DFT results

CoFe [Cmmm], (100) surface, 8.5 Å film
functional: DFT-r2SCAN
density of states within about 0.2 eV of the Fermi level: 0.510 states/eV per atom
spin polarisation near the Fermi level: -54.23 %
largest spin moment on one atom: 3.196 μB

ordered Ga<sub>0.5</sub>Al<sub>0.5</sub>P [#31], neutral point defect Al<sub>i</sub>, 32-site supercell, all Δμ = 0 relative to the elemental phases
functional: DFT-PBEsol
remark: doubtful: it includes the strain energy of another functional's geometry
formation energy: 3.4 eV

SiSe<sub>2</sub> [#14], point defect Cl<sub>Se</sub> (site 1 of 4), x_Cl = 6.25%
functional: PBE+D3(BJ)
net spin moment of the cell: 1 μB
largest spin moment on one atom: 0.229 μB

Zr2GeSiO8 [Cmm2], neutral Zr vacancy (site 2 of 2), 24-atom cell
functional: PBE0
remark: doubtful: the moment doesn't fit the electron count, so bands are partly filled on this k-mesh
theoretical widest gap near the Fermi level: 1.867 eV
theoretical gap between filled and empty levels: 0.000 eV
net spin moment of the cell: 1 μB
largest spin moment on one atom: 0.686 μB

ordered W<sub>0.8</sub>Mo<sub>0.2</sub>N [#187], neutral point defect V<sub>W</sub> (site 1 of 2), 40-site supercell, all Δμ = 0 relative to the elemental phases
functional: AM05
remark: doubtful: it includes the strain energy of another functional's geometry
formation energy: -1.8 eV

hexagonal close-packed Cd
functional: DFT-PBEsol
density of states within about 0.2 eV of the Fermi level: 0.285 states/eV per atom

delta-Pd<sub>2</sub>Al<sub>3</sub>, neutral point defect Al<sub>Pd</sub>, 30-site supercell, μ_Pd at the Pd-rich limit
functional: DFT (LDA)
remark: doubtful: it includes the strain energy of another functional's geometry
formation energy: 3.4 eV

yttrium niobium oxide YNbO<sub>4</sub> [#14]
functional: MACE-MPA-0 (machine-learned potential)
formation energy: -3.2 eV per atom

Pb<sub>3</sub>Cd<sub>2</sub>S<sub>3</sub>Te<sub>2</sub>(11-20) surface [#160], 8.4 Å thick film
functional: DFT-PBEsol
electron affinity: 3.8 eV

hafnium zirconium tantalum selenide Hf<sub>2</sub>ZrTaSe<sub>8</sub> [#12], nanosheet, 1 ML
functional: rev-vdW-DF2
theoretical band gap: 0.0 eV

Li<sub>2</sub>CSe<sub>3</sub> [#193], point defect B<sub>C</sub>, x_B = 25%
functional: DFT-r2SCAN
lattice constant a: 6.157 Å
lattice constant c: 6.948 Å
mean distance from the doped site to its 3 nearest neighbours: 1.952 Å
change in volume per atom: 0.865 %

intermetallic Ni<sub>3</sub>Sn<sub>4</sub> [#12]
functional: DFT-PBE
lattice constant a: 12.29 Å
lattice constant b: 4.092 Å
lattice constant c: 5.262 Å
density: 8.463 g/cm³
mean distance to the nearest neighbour: 2.607 Å
β of the conventional cell: 105.0 °
experimental value: a = 12.214, b = 4.06, c = 5.219 Å (diffraction, on the paper's own axes), density = 8.64 g/cm³